We ran r2SCAN+rVV10 on trigonal LiMnGeF7 (P3, no. 143) and found that its volume is 11.2 Å³ per atom. When tetragonal Eu4As2O (I4/mmm, no. 139) is calculated with r2SCAN+rVV10, the volume is 25.1 Å³ per atom. Experimentally, Eu4As2O (I4/mmm) has a volume of 26.57 Å³/atom (diffraction). When hexagonal CrPt3 (P63/mmc, no. 194) is calculated with r²SCAN, the volume is 14.9 Å³ per atom. When CrPt3 (Pm-3m) is measured, the volume is 14.52 Å³/atom (diffraction). When triclinic Na2Bi2Sc3F17 (P-1, no. 2) is calculated with r2SCAN+rVV10, the volume is 15.1 Å³ per atom.